Relaxed structures from a DFT study of interstitial Ta in Sc2O3 (Ia-3)

They can include metastable forms and reference structures, such as a clean host or a free molecule. Learned potentials proposed many of the starting structures, and made any amorphous part.

A periodic cell (O48Sc32Ta, charge +3, atomic moments summing to 1.7 μB), relaxed in r2SCAN with forces of up to 0.19 eV/Å left:
81
Lattice="0 0 -9.8336 0 9.8336 0 9.8336 0 0" pbc="T T T"
Sc 7.355 6.989 -9.823
O 6.312 3.631 -8.887
O 1.401 6.177 -8.873
O 3.332 1.246 -8.845
O 8.38 8.49 -8.839
Ta 1.163 1.209 -8.688
O 8.951 1.388 -8.547
O 0.948 3.313 -8.543
O 3.641 3.993 -8.475
O 5.872 6.306 -8.535
O 4.015 8.406 -8.52
O 1.313 8.955 -8.501
O 6.189 0.963 -8.442
O 8.565 5.816 -8.43
Sc 4.919 2.473 -7.704
Sc 9.826 7.34 -7.703
Sc 6.996 4.932 -7.373
Sc 7.705 9.829 -7.352
Sc 2.134 4.921 -7.349
Sc 3.017 9.651 -7.23
Sc 4.975 7.325 -6.997
Sc 9.639 2.666 -6.832
O 1.289 1.001 -6.585
O 3.63 5.828 -6.315
O 6.224 8.897 -6.304
O 4.001 1.335 -6.2
O 5.827 3.516 -6.206
O 8.462 4.101 -6.205
O 0.951 6.317 -6.201
O 8.914 8.464 -6.204
O 8.431 1.333 -5.842
O 1.333 3.645 -5.839
O 6.317 6.205 -5.839
O 3.621 8.471 -5.761
Sc 2.488 2.134 -4.938
Sc 7.321 2.84 -4.861
Sc 4.924 4.923 -4.91
Sc 9.832 4.977 -4.863
Sc 2.471 7 -4.904
Sc 7.387 7.726 -4.912
Sc 4.968 9.828 -4.871
Sc 9.812 9.829 -4.909
O 6.311 1.299 -3.966
O 3.514 3.627 -4.014
O 8.438 6.225 -3.952
O 1.406 8.566 -4.037
O 0.967 1.402 -3.674
O 8.895 3.54 -3.621
O 3.996 6.312 -3.628
O 5.887 8.437 -3.619
O 3.632 0.944 -3.537
O 6.202 3.993 -3.516
O 1.303 5.873 -3.522
O 8.57 8.929 -3.517
Sc 0.011 7.359 -2.855
Sc 4.919 2.463 -2.831
Sc 6.988 0.011 -2.48
Sc 7.72 4.933 -2.452
Sc 2.839 4.957 -2.496
Sc 2.14 9.814 -2.512
Sc 9.821 2.491 -2.153
Sc 4.934 7.381 -2.114
O 8.487 0.998 -1.464
O 4.087 3.609 -1.363
O 1.314 3.988 -1.413
O 6.221 5.881 -1.393
O 1.007 8.356 -1.363
O 3.642 8.907 -1.385
O 5.815 1.4 -1.277
O 8.919 6.332 -1.271
O 1.344 1.249 -0.892
O 8.456 3.64 -0.936
O 3.541 6.212 -0.942
O 6.332 8.564 -0.918
Sc 9.507 9.484 -0.351
Sc 2.614 2.996 -0.139
Sc 7.332 2.141 -0.025
Sc 9.821 4.94 -0.03
Sc 4.963 4.955 -0.01
Sc 2.497 7.694 -0.018
Sc 4.934 9.815 -0.011

A periodic cell (O48Sc32Ta, charge +1), relaxed in r2SCAN with forces of up to 0.22 eV/Å left:
81
Lattice="0 0 -9.8336 0 9.8336 0 9.8336 0 0" pbc="T T T"
Sc 0.035 4.909 -9.824
O 6.273 3.598 -8.957
O 3.528 1.291 -8.918
O 1.471 6.191 -8.9
O 8.414 8.561 -8.849
O 8.905 1.453 -8.559
O 5.919 6.341 -8.577
O 3.969 8.441 -8.563
O 6.2 0.949 -8.457
O 0.964 3.518 -8.54
O 3.643 3.988 -8.46
O 1.32 8.941 -8.491
O 8.579 5.898 -8.41
Sc 4.889 2.445 -7.75
Sc 0.195 7.394 -7.733
Sc 2.807 0.026 -7.393
Sc 7.736 0.18 -7.356
Sc 7.035 4.718 -7.409
Sc 2.126 4.876 -7.37
Ta 7.386 7.366 -7.381
Sc 0.046 2.454 -7.014
Sc 4.742 7.337 -7.031
O 6.191 8.836 -6.355
O 1.291 0.911 -6.303
O 8.568 3.949 -6.306
O 3.616 5.791 -6.273
O 3.971 1.383 -6.223
O 5.866 3.445 -6.205
O 0.967 6.293 -6.198
O 8.853 8.393 -6.187
O 6.356 6.171 -5.916
O 3.467 8.544 -5.865
O 8.496 1.3 -5.806
O 1.406 3.61 -5.846
Sc 2.463 2.088 -4.911
Sc 7.396 2.789 -4.891
Sc 0.018 4.899 -4.914
Sc 4.944 4.883 -4.925
Sc 2.463 6.999 -4.889
Sc 0.01 9.807 -4.895
Sc 4.901 9.825 -4.94
Sc 7.357 7.716 -4.74
O 6.309 1.274 -4.003
O 3.544 3.612 -3.991
O 8.457 6.184 -3.966
O 1.403 8.523 -3.969
O 0.94 1.375 -3.626
O 8.919 3.51 -3.625
O 4.006 6.289 -3.64
O 5.81 8.477 -3.614
O 3.63 0.924 -3.54
O 6.228 3.954 -3.532
O 1.31 5.832 -3.527
O 8.56 8.883 -3.462
Sc 4.918 2.446 -2.828
Sc 0.041 7.354 -2.806
Sc 2.104 0.003 -2.463
Sc 7.016 0.028 -2.461
Sc 2.829 4.897 -2.467
Sc 7.754 4.873 -2.469
Sc 0.019 2.455 -2.101
Sc 4.895 7.38 -2.125
O 6.207 5.849 -1.469
O 8.542 0.945 -1.398
O 1.304 3.976 -1.39
O 3.626 8.902 -1.405
O 5.85 1.388 -1.304
O 3.996 3.526 -1.304
O 8.96 6.257 -1.317
O 0.93 8.444 -1.289
O 3.535 6.21 -0.962
O 6.311 8.551 -0.965
O 1.391 1.287 -0.939
O 8.46 3.626 -0.927
Sc 7.412 7.016 -0.194
Sc 4.915 0.001 -0.016
Sc 9.827 0.017 -0.006
Sc 7.374 2.11 -0.037
Sc 2.469 2.812 -0.019
Sc 4.927 4.926 -0.032
Sc 2.474 7.736 -0.043

A periodic cell (O48Sc32Ta, charge +1, atomic moments summing to 1.5 μB), relaxed in r2SCAN with forces of up to 0.23 eV/Å left:
81
Lattice="0 0 -9.8336 0 9.8336 0 9.8336 0 0" pbc="T T T"
Sc 4.918 0.001 -9.828
Sc 9.823 0.015 -9.83
Sc 0.019 4.912 -9.827
O 3.523 1.298 -8.905
O 6.275 3.601 -8.943
O 1.458 6.191 -8.897
O 8.463 8.535 -8.851
O 8.896 1.443 -8.553
O 5.906 6.306 -8.553
O 3.949 8.449 -8.555
O 0.95 3.522 -8.539
O 3.635 3.991 -8.451
O 8.558 5.916 -8.467
O 1.316 8.937 -8.472
O 6.187 0.96 -8.444
Sc 4.89 2.456 -7.737
Sc 0.199 7.379 -7.735
Sc 2.796 0.038 -7.384
Sc 7.716 0.158 -7.36
Sc 7.033 4.755 -7.389
Sc 2.118 4.877 -7.365
Ta 7.374 7.375 -7.374
Sc 0.026 2.459 -7.011
Sc 4.718 7.368 -7.014
O 1.281 0.923 -6.298
O 8.562 3.954 -6.305
O 3.601 5.81 -6.277
O 6.191 8.833 -6.281
O 3.965 1.393 -6.21
O 5.853 3.47 -6.195
O 0.967 6.299 -6.194
O 8.844 8.443 -6.195
O 6.287 6.213 -5.898
O 3.459 8.557 -5.852
O 8.475 1.312 -5.807
O 1.393 3.617 -5.844
Sc 4.896 0.004 -4.921
Sc 2.454 2.1 -4.902
Sc 7.383 2.797 -4.892
Sc 4.927 4.899 -4.92
Sc 9.831 4.913 -4.921
Sc 2.451 7.007 -4.88
Sc 9.832 9.827 -4.902
Sc 7.35 7.724 -4.704
O 6.299 1.284 -3.988
O 3.53 3.623 -3.982
O 8.438 6.191 -3.955
O 1.393 8.535 -3.965
O 0.931 1.383 -3.622
O 8.906 3.518 -3.624
O 3.99 6.301 -3.629
O 5.809 8.479 -3.589
O 3.621 0.936 -3.526
O 6.213 3.966 -3.524
O 1.294 5.841 -3.524
O 8.547 8.889 -3.467
Sc 4.906 2.457 -2.816
Sc 0.038 7.363 -2.804
Sc 2.098 0.011 -2.456
Sc 2.816 4.904 -2.461
Sc 7.743 4.87 -2.468
Sc 7.008 0.046 -2.447
Sc 0.011 2.458 -2.099
Sc 4.878 7.385 -2.112
O 8.538 0.949 -1.391
O 1.295 3.979 -1.388
O 6.202 5.859 -1.449
O 3.622 8.907 -1.393
O 5.843 1.396 -1.291
O 3.984 3.532 -1.294
O 8.941 6.27 -1.327
O 0.926 8.446 -1.286
O 3.524 6.212 -0.951
O 6.311 8.558 -0.961
O 1.386 1.292 -0.933
O 8.451 3.63 -0.927
Sc 7.4 7.024 -0.212
Sc 7.368 2.117 -0.023
Sc 2.46 2.814 -0.012
Sc 4.919 4.921 -0.012
Sc 2.466 7.741 -0.037

A periodic cell (O48Sc32Ta, charge -1), relaxed in r2SCAN with forces of up to 0.39 eV/Å left:
81
Lattice="0 0 -9.8336 0 9.8336 0 9.8336 0 0" pbc="T T T"
Sc 4.929 4.927 -9.833
Sc 9.832 4.928 -9.824
Sc 4.952 9.796 -9.797
Sc 9.822 9.831 -9.822
O 3.528 1.292 -8.904
O 6.281 3.591 -8.943
O 1.449 6.186 -8.902
O 8.512 8.538 -8.876
O 8.901 1.447 -8.563
O 3.928 8.447 -8.561
O 0.953 3.515 -8.543
O 8.538 5.871 -8.511
O 5.876 6.238 -8.539
O 1.322 8.941 -8.466
O 6.188 0.986 -8.448
O 3.628 3.978 -8.449
Sc 4.893 2.459 -7.737
Sc 0.125 7.358 -7.715
Sc 2.797 0.027 -7.383
Sc 7.714 0.125 -7.389
Sc 7.035 4.787 -7.359
Sc 2.118 4.888 -7.367
Ta 7.379 7.375 -7.364
Sc 0.022 2.457 -7.012
Sc 4.789 7.388 -7.035
O 1.288 0.937 -6.301
O 8.562 3.929 -6.3
O 3.593 5.805 -6.283
O 3.961 1.401 -6.207
O 5.848 3.466 -6.184
O 0.986 6.301 -6.188
O 8.881 8.514 -6.207
O 6.207 8.879 -6.238
O 6.235 6.207 -5.871
O 8.469 1.322 -5.807
O 1.389 3.622 -5.846
O 3.467 8.562 -5.848
Sc 9.798 4.95 -4.95
Sc 2.456 2.105 -4.903
Sc 7.383 2.795 -4.888
Sc 4.925 4.915 -4.928
Sc 2.459 7.01 -4.894
Sc 4.915 9.822 -4.925
Sc 9.824 9.825 -4.913
Sc 7.39 7.713 -4.796
O 6.302 1.286 -3.978
O 3.521 3.62 -3.973
O 1.405 8.541 -3.962
O 8.449 6.189 -3.932
O 0.942 1.397 -3.62
O 8.903 3.527 -3.623
O 3.98 6.299 -3.628
O 5.809 8.466 -3.595
O 3.622 0.942 -3.519
O 6.207 3.961 -3.514
O 1.293 5.846 -3.528
O 8.564 8.9 -3.469
Sc 4.906 2.455 -2.809
Sc 0.028 7.365 -2.797
Sc 2.105 0.01 -2.456
Sc 7.013 0.022 -2.459
Sc 2.808 4.905 -2.46
Sc 7.738 4.894 -2.457
Sc 0.01 2.46 -2.105
Sc 4.889 7.384 -2.119
O 6.184 5.847 -1.45
O 8.542 0.954 -1.401
O 1.294 3.973 -1.395
O 3.623 8.903 -1.389
O 5.846 1.387 -1.292
O 3.974 3.521 -1.294
O 8.943 6.282 -1.324
O 0.936 8.448 -1.287
O 3.513 6.206 -0.954
O 6.3 8.562 -0.987
O 1.394 1.293 -0.94
O 8.447 3.628 -0.937
Sc 7.36 7.035 -0.128
Sc 7.368 2.118 -0.028
Sc 2.458 2.808 -0.011
Sc 2.457 7.737 -0.023

A periodic cell (O48Sc32Ta, charge +5), relaxed in r2SCAN with forces of up to 0.14 eV/Å left:
81
Lattice="0 0 -9.8336 0 9.8336 0 9.8336 0 0" pbc="T T T"
Sc 7.34 6.964 -9.82
O 6.311 3.637 -8.887
O 1.393 6.196 -8.863
O 3.21 1.318 -8.817
O 8.376 8.468 -8.849
Ta 1.183 1.18 -8.662
O 9.062 1.265 -8.616
O 1.226 9.059 -8.571
O 1.02 3.204 -8.521
O 3.644 4.007 -8.508
O 5.864 6.319 -8.534
O 3.968 8.445 -8.504
O 6.196 0.975 -8.448
O 8.568 5.792 -8.435
Sc 4.936 2.499 -7.686
Sc 9.79 7.302 -7.688
Sc 6.993 4.936 -7.367
Sc 2.151 4.931 -7.342
Sc 7.695 9.805 -7.341
Sc 3.04 9.652 -7.155
Sc 4.974 7.322 -6.994
Sc 9.651 2.685 -6.799
O 1.319 1.024 -6.635
O 3.63 5.829 -6.317
O 6.222 8.895 -6.306
O 4.007 1.333 -6.196
O 5.83 3.523 -6.207
O 8.466 4.105 -6.209
O 0.954 6.311 -6.202
O 8.914 8.467 -6.194
O 8.446 1.335 -5.872
O 1.332 3.643 -5.832
O 6.317 6.209 -5.842
O 3.63 8.467 -5.734
Sc 2.498 2.151 -4.906
Sc 7.324 2.844 -4.865
Sc 4.934 4.933 -4.907
Sc 9.829 4.978 -4.857
Sc 2.473 6.992 -4.903
Sc 7.381 7.712 -4.907
Sc 4.983 9.83 -4.862
Sc 9.784 9.826 -4.871
O 6.318 1.305 -3.975
O 3.523 3.631 -4.011
O 1.406 8.567 -4.045
O 8.438 6.221 -3.949
O 0.975 1.394 -3.643
O 8.897 3.534 -3.618
O 3.997 6.315 -3.629
O 5.889 8.439 -3.619
O 3.638 0.954 -3.528
O 6.211 3.997 -3.522
O 1.306 5.864 -3.522
O 8.572 8.926 -3.486
Sc 0.019 7.336 -2.875
Sc 4.939 2.472 -2.847
Sc 6.965 0.02 -2.502
Sc 7.715 4.933 -2.458
Sc 2.843 4.973 -2.516
Sc 2.151 9.792 -2.538
Sc 9.804 2.499 -2.145
Sc 4.934 7.38 -2.127
O 8.469 0.988 -1.464
O 4.104 3.629 -1.372
O 1.335 3.966 -1.393
O 6.222 5.89 -1.401
O 0.99 8.375 -1.372
O 3.643 8.912 -1.376
O 5.796 1.405 -1.27
O 8.928 6.353 -1.266
O 8.465 3.643 -0.926
O 3.534 6.221 -0.944
O 6.354 8.572 -0.914
O 1.268 1.222 -0.783
Sc 9.408 9.407 -0.431
Sc 2.683 3.038 -0.186
Sc 9.825 4.964 -0.056
Sc 7.305 2.151 -0.047
Sc 4.98 4.982 -0.011
Sc 2.499 7.695 -0.035
Sc 4.965 9.781 -0.015

A periodic cell (O48Sc32Ta, atomic moments summing to 0.7 μB), relaxed in r2SCAN with forces of up to 0.22 eV/Å left:
81
Lattice="0 0 -9.8336 0 9.8336 0 9.8336 0 0" pbc="T T T"
Sc 9.832 0.003 -9.832
Sc 0.021 4.917 -9.83
O 6.281 3.584 -8.952
O 3.532 1.288 -8.914
O 1.466 6.186 -8.906
O 8.485 8.547 -8.867
O 8.909 1.447 -8.563
O 5.899 6.266 -8.562
O 3.963 8.442 -8.567
O 6.198 0.954 -8.457
O 0.961 3.515 -8.545
O 3.639 3.977 -8.456
O 8.564 5.881 -8.481
O 1.333 8.935 -8.483
Sc 4.896 2.446 -7.747
Sc 0.167 7.379 -7.731
Sc 2.81 0.022 -7.39
Sc 7.733 0.15 -7.369
Sc 7.036 4.749 -7.396
Sc 2.125 4.88 -7.373
Ta 7.385 7.368 -7.381
Sc 0.039 2.455 -7.016
Sc 4.77 7.353 -7.034
O 1.295 0.922 -6.308
O 8.57 3.945 -6.306
O 3.604 5.797 -6.281
O 6.204 8.854 -6.282
O 3.974 1.386 -6.218
O 5.862 3.451 -6.2
O 0.972 6.292 -6.195
O 8.871 8.468 -6.201
O 1.404 3.612 -5.85
O 6.285 6.186 -5.898
O 3.471 8.548 -5.859
O 8.488 1.314 -5.812
Sc 2.465 2.091 -4.91
Sc 7.394 2.791 -4.894
Sc 0.006 4.911 -4.926
Sc 4.938 4.896 -4.933
Sc 2.464 7 -4.894
Sc 0.002 9.814 -4.909
Sc 4.914 9.817 -4.934
Sc 7.372 7.714 -4.769
O 6.312 1.277 -3.993
O 3.537 3.612 -3.987
O 8.46 6.181 -3.961
O 1.406 8.529 -3.971
O 0.946 1.382 -3.626
O 8.916 3.513 -3.627
O 3.997 6.292 -3.637
O 5.816 8.469 -3.601
O 3.63 0.93 -3.533
O 6.222 3.956 -3.53
O 1.307 5.835 -3.529
O 8.566 8.888 -3.467
Sc 4.916 2.448 -2.825
Sc 0.039 7.356 -2.808
Sc 2.108 0.004 -2.464
Sc 7.019 0.022 -2.461
Sc 2.826 4.895 -2.467
Sc 7.751 4.879 -2.469
Sc 0.021 2.452 -2.105
Sc 4.898 7.376 -2.123
O 6.202 5.843 -1.463
O 8.547 0.943 -1.4
O 1.305 3.97 -1.397
O 3.629 8.899 -1.402
O 5.852 1.386 -1.302
O 3.989 3.518 -1.303
O 8.953 6.266 -1.329
O 0.94 8.441 -1.293
O 3.531 6.204 -0.96
O 6.309 8.553 -0.97
O 1.399 1.287 -0.944
O 8.457 3.622 -0.937
Sc 7.396 7.019 -0.163
Sc 7.376 2.107 -0.036
Sc 2.468 2.808 -0.02
Sc 4.934 4.92 -0.018
Sc 2.474 7.734 -0.037
Sc 4.929 9.822 -0.004

A periodic cell (O48Sc32Ta, charge +2, atomic moments summing to 0.8 μB), relaxed in r2SCAN with forces of up to 0.23 eV/Å left:
81
Lattice="0 0 -9.8336 0 9.8336 0 9.8336 0 0" pbc="T T T"
Sc 0.047 4.895 -9.83
O 6.284 3.62 -8.952
O 3.533 1.296 -8.917
O 1.477 6.189 -8.896
O 8.394 8.54 -8.845
O 8.9 1.44 -8.559
O 5.941 6.403 -8.573
O 3.954 8.445 -8.563
O 6.196 0.959 -8.455
O 0.967 3.513 -8.54
O 3.65 3.998 -8.464
O 1.308 8.937 -8.487
O 8.593 5.931 -8.393
Sc 4.893 2.456 -7.747
Sc 0.247 7.379 -7.736
Sc 2.802 0.041 -7.398
Sc 7.717 0.176 -7.367
Sc 7.052 4.724 -7.398
Sc 2.132 4.862 -7.366
Ta 7.386 7.367 -7.382
Sc 0.043 2.444 -7.017
Sc 4.686 7.355 -7.025
O 6.175 8.803 -6.371
O 1.284 0.9 -6.3
O 8.572 3.94 -6.309
O 3.628 5.795 -6.277
O 3.969 1.387 -6.224
O 5.871 3.458 -6.204
O 0.982 6.289 -6.2
O 8.828 8.332 -6.188
O 6.375 6.194 -5.919
O 3.458 8.547 -5.868
O 8.486 1.278 -5.812
O 1.404 3.605 -5.848
Sc 4.888 0.005 -4.934
Sc 2.46 2.089 -4.911
Sc 7.397 2.782 -4.895
Sc 0.02 4.89 -4.914
Sc 4.942 4.874 -4.916
Sc 2.462 6.996 -4.876
Sc 0.014 9.813 -4.89
Sc 7.345 7.704 -4.681
O 6.301 1.273 -4.01
O 3.546 3.614 -3.994
O 8.448 6.178 -3.957
O 1.4 8.52 -3.97
O 0.934 1.365 -3.629
O 8.918 3.505 -3.627
O 4.011 6.289 -3.639
O 5.806 8.481 -3.612
O 3.628 0.924 -3.542
O 6.228 3.954 -3.532
O 1.306 5.829 -3.529
O 8.552 8.874 -3.47
Sc 4.917 2.447 -2.827
Sc 0.049 7.349 -2.807
Sc 2.105 0.001 -2.462
Sc 7.015 0.046 -2.461
Sc 2.828 4.897 -2.47
Sc 7.756 4.854 -2.469
Sc 0.021 2.453 -2.104
Sc 4.886 7.383 -2.123
O 6.216 5.858 -1.459
O 8.542 0.946 -1.398
O 1.307 3.976 -1.388
O 3.63 8.904 -1.403
O 5.851 1.394 -1.302
O 4.002 3.536 -1.301
O 8.961 6.254 -1.317
O 0.926 8.443 -1.291
O 3.537 6.211 -0.961
O 6.321 8.556 -0.974
O 1.39 1.285 -0.937
O 8.468 3.626 -0.921
Sc 7.423 7.03 -0.248
Sc 2.475 7.738 -0.054
Sc 4.916 0.009 -0.017
Sc 9.829 0.025 -0.016
Sc 7.373 2.117 -0.035
Sc 2.474 2.81 -0.02
Sc 4.923 4.921 -0.038

A periodic cell (O48Sc32Ta, charge +2, atomic moments summing to 2.5 μB), relaxed in r2SCAN with forces of up to 0.37 eV/Å left:
81
Lattice="0 0 -9.8336 0 9.8336 0 9.8336 0 0" pbc="T T T"
Sc 7.362 6.99 -9.829
O 3.382 1.264 -8.879
O 6.31 3.631 -8.892
O 1.4 6.182 -8.879
O 8.375 8.489 -8.846
Ta 1.21 1.21 -8.63
O 0.959 3.38 -8.575
O 8.918 1.359 -8.548
O 3.643 3.997 -8.488
O 5.875 6.305 -8.537
O 4.011 8.4 -8.526
O 1.292 8.917 -8.48
O 6.182 0.959 -8.441
O 8.563 5.821 -8.437
Sc 4.914 2.477 -7.713
Sc 9.827 7.346 -7.706
Sc 2.124 4.911 -7.364
Sc 7.012 4.923 -7.373
Sc 7.703 9.827 -7.354
Sc 2.994 9.683 -7.253
Sc 4.966 7.329 -6.999
Sc 9.683 2.586 -6.847
O 1.265 0.96 -6.46
O 3.627 5.826 -6.322
O 6.217 8.894 -6.302
O 3.999 1.353 -6.197
O 5.828 3.519 -6.21
O 8.474 4.081 -6.222
O 0.947 6.309 -6.208
O 8.907 8.456 -6.201
O 8.402 1.312 -5.829
O 1.353 3.641 -5.842
O 6.317 6.203 -5.843
O 3.618 8.474 -5.757
Sc 2.476 2.124 -4.927
Sc 7.332 2.838 -4.872
Sc 4.923 4.923 -4.917
Sc 9.829 4.962 -4.882
Sc 2.468 7.01 -4.916
Sc 7.386 7.725 -4.911
Sc 4.957 9.829 -4.877
Sc 9.824 9.828 -4.911
O 6.305 1.301 -3.963
O 3.519 3.627 -4.013
O 8.44 6.22 -3.959
O 1.403 8.561 -4.018
O 0.96 1.402 -3.657
O 8.896 3.537 -3.623
O 3.997 6.316 -3.635
O 5.881 8.44 -3.619
O 3.632 0.948 -3.529
O 6.205 3.996 -3.523
O 1.302 5.875 -3.535
O 8.561 8.916 -3.515
Sc 4.925 2.466 -2.828
Sc 0.011 7.361 -2.848
Sc 6.992 0.011 -2.477
Sc 7.728 4.929 -2.454
Sc 2.837 4.966 -2.51
Sc 2.132 9.828 -2.493
Sc 9.828 2.487 -2.136
Sc 4.93 7.385 -2.114
O 8.491 0.993 -1.464
O 4.08 3.617 -1.365
O 1.313 4.011 -1.437
O 6.221 5.88 -1.401
O 0.994 8.374 -1.35
O 3.637 8.905 -1.386
O 5.821 1.401 -1.276
O 8.917 6.325 -1.278
O 1.358 1.289 -0.921
O 8.454 3.637 -0.935
O 3.538 6.216 -0.946
O 6.326 8.56 -0.924
Sc 9.551 9.549 -0.289
Sc 2.584 2.991 -0.155
Sc 7.348 2.133 -0.012
Sc 9.826 4.926 -0.017
Sc 4.965 4.958 -0.012
Sc 2.487 7.701 -0.012
Sc 4.927 9.82 -0.014

A periodic cell (O48Sc32Ta, charge +4, atomic moments summing to 0.9 μB), relaxed in r2SCAN with forces of up to 0.24 eV/Å left:
81
Lattice="0 0 -9.8336 0 9.8336 0 9.8336 0 0" pbc="T T T"
Sc 7.354 6.98 -9.819
O 6.309 3.637 -8.886
O 1.4 6.177 -8.866
O 3.222 1.283 -8.844
O 8.371 8.48 -8.828
Ta 1.125 1.126 -8.713
O 8.982 1.353 -8.555
O 0.995 3.22 -8.556
O 3.642 3.999 -8.502
O 5.871 6.314 -8.534
O 3.992 8.437 -8.507
O 1.285 8.981 -8.487
O 6.178 0.972 -8.441
O 8.567 5.8 -8.431
Sc 4.917 2.491 -7.694
Sc 9.804 7.314 -7.688
Sc 6.997 4.931 -7.368
Sc 2.145 4.915 -7.35
Sc 7.689 9.818 -7.337
Sc 3.016 9.658 -7.178
Sc 4.973 7.327 -6.996
Sc 9.657 2.66 -6.824
O 1.285 0.996 -6.619
O 3.632 5.827 -6.322
O 6.219 8.896 -6.298
O 3.999 1.338 -6.198
O 5.828 3.518 -6.207
O 8.471 4.094 -6.214
O 0.953 6.308 -6.202
O 8.909 8.462 -6.194
O 8.437 1.332 -5.849
O 1.337 3.641 -5.842
O 6.319 6.207 -5.841
O 3.627 8.471 -5.745
Sc 2.491 2.146 -4.924
Sc 7.329 2.843 -4.865
Sc 4.931 4.93 -4.91
Sc 9.831 4.975 -4.865
Sc 2.471 6.996 -4.909
Sc 7.385 7.719 -4.902
Sc 4.975 9.831 -4.864
Sc 9.799 9.827 -4.892
O 6.315 1.305 -3.969
O 3.519 3.632 -4.014
O 1.409 8.566 -4.039
O 8.444 6.224 -3.949
O 0.973 1.4 -3.662
O 8.899 3.541 -3.62
O 3.998 6.317 -3.631
O 5.89 8.444 -3.615
O 3.638 0.954 -3.531
O 6.209 3.998 -3.52
O 1.306 5.87 -3.526
O 8.575 8.928 -3.497
Sc 0.021 7.351 -2.859
Sc 4.933 2.471 -2.844
Sc 6.981 0.02 -2.487
Sc 7.721 4.937 -2.454
Sc 2.842 4.972 -2.512
Sc 2.152 9.804 -2.526
Sc 9.819 2.501 -2.151
Sc 4.938 7.384 -2.12
O 8.481 1.01 -1.468
O 4.093 3.625 -1.369
O 1.332 3.989 -1.402
O 6.225 5.889 -1.395
O 1.013 8.369 -1.36
O 3.645 8.907 -1.379
O 5.801 1.408 -1.273
O 8.93 6.342 -1.265
O 1.351 1.281 -0.857
O 8.461 3.644 -0.932
O 3.541 6.218 -0.943
O 6.343 8.573 -0.911
Sc 9.436 9.433 -0.405
Sc 2.66 3.015 -0.18
Sc 7.315 2.151 -0.035
Sc 9.827 4.945 -0.04
Sc 4.976 4.974 -0.009
Sc 2.503 7.688 -0.021
Sc 4.947 9.799 -0.013

A periodic cell (O48Sc32Ta, charge +3, atomic moments summing to 1.7 μB), relaxed in r2SCAN with forces of up to 0.33 eV/Å left:
81
Lattice="0 0 -9.8336 0 9.8336 0 9.8336 0 0" pbc="T T T"
Sc 4.88 9.818 -9.832
O 8.486 8.551 -8.957
O 3.47 1.288 -8.89
O 1.407 6.221 -8.92
O 6.436 3.651 -8.814
O 8.811 1.516 -8.578
O 0.991 3.532 -8.576
O 5.879 6.37 -8.557
O 3.639 4.033 -8.486
O 8.571 5.901 -8.454
O 3.968 8.44 -8.536
O 1.284 8.928 -8.467
O 6.189 1.033 -8.326
Sc 0.061 7.378 -7.752
Sc 4.665 2.477 -7.711
Ta 7.381 2.462 -7.388
Sc 2.131 4.965 -7.403
Sc 7.051 5.171 -7.368
Sc 7.709 9.576 -7.402
Sc 2.797 9.79 -7.366
Sc 0.267 2.446 -7.057
Sc 4.872 7.372 -7.014
O 8.574 3.885 -6.439
O 1.29 0.887 -6.28
O 3.645 5.826 -6.3
O 6.192 8.852 -6.311
O 3.939 1.388 -6.192
O 5.956 3.404 -6.189
O 0.963 6.313 -6.229
O 8.886 8.381 -6.21
O 8.327 1.269 -5.957
O 1.461 3.633 -5.879
O 6.281 6.199 -5.811
O 3.526 8.535 -5.849
Sc 2.462 2.092 -4.869
Sc 0.051 4.936 -4.935
Sc 4.906 4.908 -4.884
Sc 2.469 7.016 -4.915
Sc 7.363 7.707 -4.877
Sc 4.906 9.817 -4.905
Sc 9.83 9.789 -4.906
Sc 7.396 2.79 -4.66
O 3.529 3.616 -3.968
O 8.466 6.194 -4.021
O 1.383 8.54 -3.999
O 6.311 1.268 -3.94
O 0.914 1.374 -3.649
O 8.954 3.563 -3.642
O 1.302 5.844 -3.552
O 3.998 6.292 -3.631
O 5.845 8.437 -3.624
O 3.621 0.922 -3.525
O 6.204 3.967 -3.469
O 8.534 8.878 -3.531
Sc 4.877 2.439 -2.8
Sc 0.017 7.372 -2.83
Sc 2.825 4.931 -2.461
Sc 7.751 4.973 -2.472
Sc 2.102 9.822 -2.469
Sc 7.013 9.781 -2.462
Sc 0.055 2.479 -2.136
Sc 4.911 7.382 -2.106
O 8.557 0.956 -1.462
O 1.306 3.999 -1.41
O 6.227 5.875 -1.403
O 3.63 8.911 -1.383
O 5.808 1.358 -1.292
O 4.017 3.545 -1.288
O 8.919 6.317 -1.31
O 0.93 8.458 -1.303
O 1.402 1.305 -0.966
O 8.453 3.653 -0.993
O 3.549 6.213 -0.934
O 6.297 8.556 -0.914
Sc 7.367 2.133 -0.27
Sc 0.025 0.012 -0.053
Sc 2.466 2.831 -0.066
Sc 7.402 7.044 -0.056
Sc 0.027 4.938 -0.027
Sc 4.933 4.962 -0.026
Sc 2.461 7.74 -0.021
